Computed values

BLYP run on inverse spinel NiFe₂O₄ (Imma) (remark: without LO-TO splitting) finished: highest zone-center phonon frequency = 574 cm-1; vs experiment: NiFe2O4 (spinel, Fd-3m): highest zone-centre phonon = 700 cm⁻¹ (powder, Raman)
vdW-DF-cx run on ilmenite CoTiO₃ finished: spin moment of Co = 2.41 μB; vs experiment: ordered moment = 3.08 μB (for Co, at 1.5 K, by neutron diffraction, on a powder)
DFT (LDA) run on åkermanite (Ca₂MgSi₂O₇) finished: lattice constant a = 7.720 Å, lattice constant c = 4.902 Å; vs experiment: a = 7.843, c = 5.01 Å (melilite, 298 K, X-ray diffraction)
HSE06+D3 run on cubic BAs (F4̄3m) finished: electronic permittivity = 8.82